We ran r2SCAN meta-GGA on CdZn<sub>2</sub>Sb<sub>3</sub> (space group Pnnm) and found that its energy of formation is -0.07 eV per atom. We ran r2SCAN meta-GGA on Sc<sub>4</sub>SiBiTe<sub>2</sub> (space group R-3m) and found that its energy of formation is -1.08 eV per atom. We ran r2SCAN meta-GGA on Ba<sub>2</sub>Ir<sub>2</sub>Ge (space group Immm) and found that its energy of formation is -0.36 eV per atom. We ran r²SCAN+rVV10 on rock-salt MgTe and found that its energy of formation is -0.99 eV per atom. Measurements on MgTe (wurtzite, P63mc) find a formation enthalpy of -209.3 kJ/mol (298 K). We ran HSE06 hybrid DFT on InSiAsO<sub>6</sub> (space group P312) and found that its energy of formation is -1.92 eV per atom. When HfOs<sub>2</sub> Laves phase is calculated with r2SCAN meta-GGA, the energy of formation is -0.43 eV per atom. When CdS (space group P6<sub>3</sub>/mmc) is calculated with r²SCAN+D4, the energy of formation is -0.73 eV per atom. Measurements on CdS (P63mc) find a formation enthalpy of -149 kJ/mol (give or take 0.021, at 298 K, by oxide melt solution calorimetry). We ran r²SCAN+rVV10 on MgBe<sub>4</sub>S<sub>5</sub> (space group I-4) and found that its energy of formation is -1.28 eV per atom. When Zr<sub>6</sub>ReOs<sub>2</sub> (space group I4/mmm) is calculated with revTPSS, the energy of formation is -0.25 eV per atom. We ran HSEsol on CuSbTe2 (space group P3m1) and found that its energy of formation is -0.12 eV per atom. When WMo3Re4 (space group Pm) is calculated with r2SCAN meta-GGA, the energy of formation is 0.06 eV per atom. We ran r2SCAN meta-GGA on Tl<sub>2</sub>Si<sub>2</sub>O<sub>5</sub> (space group Fm-3) and found that its energy of formation is -2.32 eV per atom. When CuBe<sub>3</sub>AlO<sub>5</sub> (space group P3m1) is calculated with r²SCAN+U, the energy of formation is -2.78 eV per atom. When KNiO<sub>2</sub> (space group C2/m) is calculated with r²SCAN+U, the energy of formation is -1.21 eV per atom. When MgCuBe<sub>4</sub> (space group F-43m) is calculated with DFT (PBEsol), the energy of formation is -0.02 eV per atom. When Al<sub>2</sub>GeSiTe<sub>2</sub> (space group R3m) is calculated with r²SCAN+rVV10, the energy of formation is -0.31 eV per atom. We ran DFT (PBEsol) on ReRuAl (space group P4mm) and found that its energy of formation is -0.33 eV per atom. We ran r2SCAN meta-GGA on WRuP (space group Pnma) and found that its energy of formation is -0.36 eV per atom. When Mn<sub>2</sub>FeSi (space group F-43m) is calculated with r2SCAN meta-GGA, the energy of formation is -0.22 eV per atom. We ran r2SCAN meta-GGA on Mn<sub>2</sub>Fe<sub>3</sub>Ge<sub>3</sub> (space group Cmcm) and found that its energy of formation is 0.02 eV per atom. When PdGeSe (space group Pca2<sub>1</sub>) is calculated with r²SCAN+rVV10, the energy of formation is -0.45 eV per atom. When LaSn6Ru3IrTe6 (space group R3) is calculated with r2SCAN meta-GGA, the energy of formation is -0.39 eV per atom. When CuZnVO<sub>4</sub> (space group R3) is calculated with r²SCAN+U, the energy of formation is -1.79 eV per atom. When ZnSc2B6 (space group Pmma, No. 51) is calculated with r2SCAN meta-GGA, the energy of formation is -0.55 eV per atom. When CuBe3AlTe5 (space group P1) is calculated with r²SCAN+rVV10, the energy of formation is -0.42 eV per atom. We ran r²SCAN+rVV10 on Cu<sub>2</sub>HfTe<sub>3</sub> (space group C2/m) and found that its energy of formation is -0.44 eV per atom. We ran r2SCAN meta-GGA on CaSn5 (space group P-3m1) and found that its energy of formation is -0.14 eV per atom. When Cu3Au-type Ni<sub>3</sub>Pt is calculated with r2SCAN meta-GGA, the energy of formation is -0.09 eV per atom. We ran rev-vdW-DF2 on TlBiO2 (space group P2/c) and found that its energy of formation is -1.04 eV per atom. When Th3P4-type Th<sub>3</sub>Sb<sub>4</sub> is calculated with HSEsol, the energy of formation is -1.15 eV per atom. When Cs<sub>2</sub>TlNiO<sub>3</sub> (space group P-1) is calculated with r²SCAN+U, the energy of formation is -1.17 eV per atom. We ran HSE06 hybrid DFT on Sr<sub>2</sub>TiTa<sub>2</sub>WO<sub>12</sub> (space group P3) and found that its energy of formation is -2.96 eV per atom.